Calculated properties

monoclinic K3CdB5O10 [P2_1/c, no. 14] by BEEF-vdW -> mean atomic volume 15 Å³/atom; vs experiment: volume 13.75 Å³/atom (296 K, diffraction)
rhombohedral lithium nitrate [R-3c, no. 167] by LAK -> formation enthalpy -1.1 eV/atom; vs experiment: formation enthalpy -1.001 eV/atom (298.15 K, National Bureau of Standards evaluation of thermochemical measurements)
monoclinic Li2In2SiSe6 [Cc, no. 9] by SCAN -> mean atomic volume 26 Å³/atom; vs experiment: volume 25.07 Å³/atom (296 K, diffraction)
Ba4B11O20F [Cmc21] by r²SCAN -> formation enthalpy -2.9 eV/atom